GGA-PBEsol run on Ba2LaTaO6 (P21/c) (remark: without LO-TO splitting) finished: highest optical phonon frequency at Γ = 770 cm-1
HSE run on CaMgO4Sr2 (Cmmm, no. 65) finished: calculated bandgap energy = 4.70 eV
r²SCAN run on AuInPd4 (P3m1, no. 156) finished: room-temperature resistivity = 19.9 uOhm cm
vdW-DF2 run on C3V4 (Cmmm, no. 65) finished: average DOS within approximately ±0.2 eV of the Fermi level = 0.612 states/eV per atom
GGA-PBEsol run on HgS (mercury sulfide) (P63mc, no. 186), constrained to the HgSe lattice finished: nearest-neighbor distance averaged over all atoms = 2.649 Å, avg. NN distance at the S site (4 neighbors) = 2.657 Å
r²SCAN run on Br6MgNa2Sn (R3, no. 146) finished: V/N = 29.8 Å^3/atom
GGA-PBEsol run on Sb2O3 (antimony trioxide) (Fdd2, no. 43) (remark: without LO-TO splitting) finished: highest optical phonon frequency at Γ = 744 cm-1 [measured: Sb2O3 (Pccn): highest zone-centre phonon = 683.3 cm⁻¹ (powder, Raman)]
r²SCAN run on Cs4ORb2Te2 (C2/m, no. 12) finished: V/N = 41.2 Å^3/atom
r²SCAN run on BaTaO3 (P4/mmm) finished: V/N = 13.7 Å^3/atom
DD-RSH-CAM run on Mg2Ge3O8 (C2/m) finished: calculated bandgap energy = 7.37 eV
SevenNet-0 (machine-learned potential) run on O4PbSr3 (Pm-3m, no. 221) finished: polycrystalline longitudinal sound velocity = 4.482 km s⁻¹, transverse wave speed c_T in a polycrystalline solid = 2.481 km s⁻¹, Debye temperature Θ_D from the average sound velocity = 314.9 K
r²SCAN run on alpha-PbF2 (Pnma) finished: crystal density = 8.548 g cm⁻³, nearest-neighbor distance averaged over all atoms = 2.440 Å, lattice constant a = 6.407 Å, lattice parameter b = 3.879 Å, lattice parameter c = 7.666 Å, minimum distance from Pb to any other atom = 2.435 Å [measured: density = 8.445 g/cm³ (orthorhombic), a = 6.44, b = 3.899, c = 7.651 Å (diffraction, on the paper's own axes)]
HISS run on Br2CaClPb2Sb (P4/mmm, no. 123) finished: calculated bandgap energy = 0.00 eV
vdW-DF3-opt1 run on As4BaGe4Sr (P2/m, no. 10) finished: lowest optical phonon frequency at Γ (imaginary shown as negative) = 30.86 cm-1
r²SCAN run on Fe3Mo3Pt2 (R32) (remark: doubtful: it relaxed to a cell whose proportions differ from the given one's by over 8%) finished: average DOS within approximately ±0.2 eV of the Fermi level = 0.969 states/eV per atom, spin polarization near the Fermi level = 0.34 %, maximum spin magnetic moment on a single atom = 2.765 μB
PET-OMat-S (machine-learned potential) run on beta-tin, under uniaxial strain of -3.6% in the [100] direction, other dimensions fixed (remark: without LO-TO splitting) finished: highest optical phonon frequency at Γ = 128 cm-1 [measured: Sn (β-Sn, I41/amd): highest zone-centre phonon = 126.6 cm⁻¹ (Γ5 mode, zero-pressure value of fit to pressure data, Raman spectroscopy)]
LAK run on Ca2SeTe (R-3m) finished: calculated minimum direct band gap = 3.017 eV
PET-OMAD-S (machine-learned potential) run on Ag3Cu3Pt2 (Fmmm, no. 69) finished: Debye temperature Θ_D from the average sound velocity = 271.5 K
PET-MAD-S 1.6 (machine-learned potential) run on AgS8Sc5 (F-43m, no. 216) finished: incompressibility = 72 GPa
HSE run on InSn (P4/mmm), +2% uniaxial strain along [100] finished: calculated bandgap energy = 0.00 eV [measured: unstrained InSn (phase not stated): band gap = 0 eV (a metal, no gap)]
MACE-MPA-0 (machine-learned potential) run on Ge2LaNiSi (I4mm, no. 107) finished: arithmetic mean of the Voigt and Reuss shear moduli = 50.82 GPa, E_VRH = 129.8 GPa, stiffness matrix element C11 = 145.7 GPa, stiffness matrix element C12 = 61.55 GPa, stiffness matrix element C13 = 72.07 GPa, stiffness matrix element C33 = 176.8 GPa
vdW-DF-cx run on BaCaIn2Mg2 (P-3m1, no. 164) finished: average DOS within approximately ±0.2 eV of the Fermi level = 0.594 states/eV per atom
MACE-MPA-0 (machine-learned potential) run on GeO5ScY (C2/c, no. 15) finished: highest zone-center phonon frequency of the computed cell = 753.2 cm-1
HISS run on Br2PtS (P21/m, no. 11), (100) plane strained biaxially by +2% finished: calculated minimum direct band gap = 2.550 eV
HSE run on CoGa2Nb (P4/mmm, no. 123), -3% uniaxial strain parallel to [100] finished: total magnetic moment per atom = 0.26 μ_B/atom
PET-OMat-S (machine-learned potential) run on Ge2PW6 (P-62m, no. 189) finished: incompressibility = 248 GPa
LDA run on TlBiTe2 (thallium bismuth telluride) (R3m, no. 160) finished: calculated bandgap energy = 0.21 eV
LDA run on BaGeN (R-3m, no. 166) finished: ΔH_f = -0.09 eV per atom
MACE-MPA-0 (machine-learned potential) run on C6NbSi2W3 (P3m1, no. 156) (remark: without LO-TO splitting) finished: highest optical phonon frequency at Γ = 636 cm-1
GGA-PBEsol run on C4CdHgN4S4 (I-4, no. 82) (remark: without LO-TO splitting) finished: highest optical phonon frequency at Γ = 2163 cm-1 [measured: highest zone-centre phonon = 2120 cm⁻¹ (FTIR absorption)]
r²SCAN run on orthorhombic cesium lead bromide, +1.6% uniaxial strain parallel to [010] finished: lattice constant a = 9.767 Å, lattice parameter b = 4.685 Å, lattice parameter c = 16.89 Å, crystal density = 4.983 g cm⁻³, nearest-neighbor distance averaged over all atoms = 3.121 Å, minimum first-shell distance around Cs = 3.708 Å [measured: CsPbBr3 (perovskite, Pnma): a = 5.874 Å (on the paper's own axes); unstrained CsPbBr3 (orthorhombic, Pnma): density = 4.86 g/cm³]
SOGGA run on ZrV (P4/nmm) finished: calculated bandgap energy = 0.00 eV